Calculated properties

Ga4Co2Mg2CaSr (P4/mmm) / DFT (PBEsol) / V/N: 19.8 Å3/atom
NiIrCaP2 (I-4m2) / PET-OMat-S (machine-learned potential) / V/N: 15.4 Å3/atom
RbSnCl2I (P-1) / hybrid DFT (HSE06) / V/N: 39.1 Å3/atom
IrSi (P21/c) / DFT (r2SCAN) / V/N: 13.8 Å3/atom; vs experimental value: IrSi (Pnma): volume = 13.99 Å³/atom (diffraction)
InZr2N (Cmcm) / DFT (PBEsol) / V/N: 16.8 Å3/atom
PdNiAu6 (I4/mmm) / SevenNet-l3i5 (machine-learned potential) / V/N: 16.8 Å3/atom
Zn3Ni4Mn2 (C2/m) / DFT (PBEsol) / V/N: 11.6 Å3/atom
PbSn3Ru2 (Fmm2) / DFT (r2SCAN) / V/N: 20.1 Å3/atom